Simulation summary

SCAN+rVV10 predicts that NiRe2O8 in P-3m1 (+3% biaxial strain in the (0001) plane, other dimensions held) has a maximum spin magnetic moment on a single atom of 1.727 Bohr magnetons, a strain energy of 10.00 meV atom⁻¹ and a mean biaxial stress (tension positive) of 3.796 GPa. GAM gives Ba2Sr4Ni2SO7 in P-1 a maximum spin magnetic moment on a single atom of 1.277 Bohr magnetons. RS-DDH gives copper(II) metasilicate (CuSiO$_3$) in Pmma, No. 51 (under biaxial strain of +1% in the (001) plane, other dimensions fixed) (remark: not the ground state) a maximum spin magnetic moment on a single atom of 0.780 Bohr magnetons. rVV10 predicts that InGeCrF$_6$ in P3, No. 143 (uniaxial strain ∥ [11$\bar{2}$0]: +1.5%) has a maximum spin magnetic moment on a single atom of 2.472 Bohr magnetons, a strain energy of 0.451 meV atom⁻¹ and a uniaxial stress (tension positive) of 0.586 GPa. mTASK predicts that ordered NiZr$_{0.5}$Ti$_{0.5}$O$_3$ in R3, No. 146 has a maximum spin magnetic moment on a single atom of 1.744 Bohr magnetons. LDA predicts that TiCrNaS$_4$ in Cm, No. 8 (at a pressure of 5 GPa) has a maximum spin magnetic moment on a single atom of 2.488 Bohr magnetons. HSE06 gives PdIrBaO$_6$ in P312, No. 149 ((0001) in-plane biaxial strain of -1.6%) a maximum spin magnetic moment on a single atom of 1.325 Bohr magnetons, a strain energy of 5.362 meV atom⁻¹ and a mean biaxial stress (tension positive) of -3.597 GPa. HSE06+D3(BJ) predicts that vanadium(IV) sulfide (VS$_2$) in R3m, No. 160 (uniaxial strain ∥ [1$\bar{1}$00]: -2.4%) has a maximum spin magnetic moment on a single atom of 1.005 Bohr magnetons, a strain energy of 5.546 meV atom⁻¹ and a uniaxial stress (tension positive) of -4.569 GPa. r2SCAN predicts that Fe2Ga2S5 in P-3m1 (+1.2% uniaxial strain along [11-20]) (remark: not the ground state) has a maximum spin magnetic moment on a single atom of 3.557 Bohr magnetons. PBEsol predicts that AgCeGe in P6$_3$mc, No. 186 has a maximum spin magnetic moment on a single atom of 0.803 Bohr magnetons. Measurements on it find an ordered moment of 1.6 μB (for Ce, neutron powder diffraction). vdW-DF gives VSc$_3$O$_4$Br$_4$ in Fmm2, No. 42 (at a pressure of 6 GPa) a maximum spin magnetic moment on a single atom of 1.851 Bohr magnetons. HSE06 gives PtMnF$_6$ in R$\bar{3}$, No. 148 a maximum spin magnetic moment on a single atom of 4.438 Bohr magnetons. r2SCAN predicts that InMnGaF6 in P312 (+3% biaxial strain in the (0001) plane) has a maximum spin magnetic moment on a single atom of 4.467 Bohr magnetons, a strain energy of 8.303 meV atom⁻¹ and a mean biaxial stress (tension positive) of 2.719 GPa. LDA predicts that V$_2$MgBr$_6$ in C2/m, No. 12 (remark: not the ground state) has a maximum spin magnetic moment on a single atom of 3.142 Bohr magnetons. PBEsol+D3(BJ) gives SnCuF$_6$ in P$\bar{1}$, No. 2 a maximum spin magnetic moment on a single atom of 0.756 Bohr magnetons. optB88-vdW gives PbMnO$_3$ in R$\bar{3}$, No. 148 a maximum spin magnetic moment on a single atom of 2.572 Bohr magnetons.